Task: estimate the r²SCAN+D4 result for Bi2Sb2Te3S3 [Cm] (remark: doubtful: it includes the strain energy of another functional's geometry).
Answer: E_form -0.2 eV per atom

Task: estimate the rVV10 result for C49 titanium disilicide [Cmcm] (remark: doubtful: it includes the strain energy of another functional's geometry).
Answer: E_form -0.4 eV per atom
In the lab, TiSi2 (Fddd) shows a formation enthalpy of -170.9 kJ/mol (powder, high-temperature calorimetry).

Q: What does DFT (PBE) give for SnSiGe2 [C2/m]?
A: The E_form is 0.1 eV per atom.

Q: What does DFT (PBEsol) give for MoWSi4 [C2/m]?
A: The E_form is -0.5 eV per atom.